Computed values

We ran GGA-PBEsol on Au2CuSn3 (space group P-3m1) (-2% uniaxial strain along [1-100]) and found that its theoretical energy gap is 0.00 eV.
When TaTi3Si4 (space group Pmmm) (-3% uniaxial strain along [001]) is calculated with r2SCAN meta-GGA, the theoretical energy gap is 0.00 eV.
When aluminium sulfide (Al2S3) (space group Cc) (-3% biaxial strain in the (001) plane) is calculated with PBE0@PBE, the theoretical energy gap is 4.51 eV. In experiments on unstrained Al2S3 (α, P61), the band gap is 4.1 eV (300 K).
When PTO (PbTiO3) (space group Pm-3m) (on the lattice of PbHfO3) is calculated with HSE06 hybrid DFT, the theoretical energy gap is 2.82 eV.
When ordered Mg0.5Zn0.5F2 (space group Cmmm) (-1.5% biaxial strain in the (001) plane) is calculated with revPBE, the theoretical energy gap is 4.87 eV.
We ran PBE0+D3(BJ) on ordered BaZr0.5Ti0.5O3 (space group Fm-3m) (+1% uniaxial strain along [110]) and found that its theoretical energy gap is 4.61 eV. As measured, unstrained BaZr0.5Ti0.5O3 (alloy, Pm-3m) has a band gap of 3.3 eV (diffuse reflectance).
When cubic CsPbF3 (space group Pm-3m) is calculated with HSE06 hybrid DFT, the theoretical energy gap is 3.76 eV.
We ran r2SCAN+rVV10 on Cu2As (space group P4/nmm) and found that its theoretical energy gap is 0.00 eV.
We ran GLLB-SC on ordered Mg0.5Cd0.5Se0.75Te0.25 (space group Pmm2) and found that its theoretical energy gap is 2.10 eV.
We ran DFT-LDA on 1T-hafnium disulphide (-1.5% biaxial strain in the (0001) plane, other dimensions held) and found that its theoretical energy gap is 0.44 eV. When unstrained HfS2 (P-3m1) is measured, the band gap is 1.9 eV.
We ran GGA-PBEsol on indium(III) antimonide (InSb) (-1% biaxial strain in the (111) plane) and found that its theoretical energy gap is 0.00 eV. When unstrained InSb (F-43m) is measured, the band gap is 0.16 eV.
When ordered Sn0.5Si0.5O2 (space group Cmmm) (+3% biaxial strain in the (010) plane) is calculated with GGA-PBE, the theoretical energy gap is 1.17 eV.
We ran GW (G₀W₀@PBE) on cesium strontium bromide (CsSrBr3) (space group P1) (at 4 GPa) and found that its theoretical energy gap is 6.48 eV.
When HfZrO4 (space group Pmmn) (-1% biaxial strain in the (001) plane) is calculated with HSE06@PBE, the theoretical energy gap is 6.30 eV.
We ran RPBE on an ultrathin sheet of HfSnS2Se2 (+2% uniaxial strain in its plane, at right angles to a shortest lattice vector, other dimensions held) and found that its theoretical energy gap is 0.00 eV.
When Ba2BiTaO6 (space group R-3) (+2% biaxial strain in the (0001) plane) is calculated with HSE06 hybrid DFT, the theoretical energy gap is 3.57 eV. When Ba2BiTaO6 (R-3) is measured, the band gap is 3.2 eV (film, 40 nm, optical absorption).
When B6N5P (space group Cm) (+2.4% biaxial strain in the (001) plane, other dimensions held) is calculated with HSE06@PBE, the theoretical energy gap is 2.87 eV.
When HfSnO4 (space group P-4m2) is calculated with GGA-PBE, the theoretical energy gap is 1.95 eV.
We ran GW (G₀W₀@LDA) on aluminum nitride (AlN) and found that its theoretical energy gap is 5.85 eV. Experiment gives it a band gap of 6.2 eV (wurtzite, 300 K, direct).
When Li2NiAlO4 (space group C2/m) (+1.5% biaxial strain in the (001) plane, other dimensions held) is calculated with GGA-PBEsol, the theoretical energy gap is 0.00 eV.
We ran r2SCAN+rVV10 on Cs4SnPI3 (space group P-6m2) and found that its theoretical energy gap is 0.00 eV.
We ran HSE06@PBE on MgZn5S4Te2 (space group P3m1) (+1.5% biaxial strain in the (0001) plane) and found that its theoretical energy gap is 1.10 eV.
We ran HSE06 hybrid DFT on an ultrathin sheet of chromium(III) bromide (CrBr3) (+0.5% biaxial strain in its plane) and found that its theoretical energy gap is 2.91 eV.
When NbV2In (space group Ama2) (-0.75% biaxial strain in the (001) plane) is calculated with revTPSS, the theoretical energy gap is 0.00 eV.